With HSE06, we obtain for TlZn4AsSe4 (Imm2) a computed least direct gap of 1.07 eV. Calculations on Bi₂OS₂ (P4/nmm) with HSE06 yield a computed least direct gap of 1.31 eV. Experimentally, it has a band gap of 0.99 eV (tetragonal layered, CeOBiS2 type, powder, diffuse reflectance).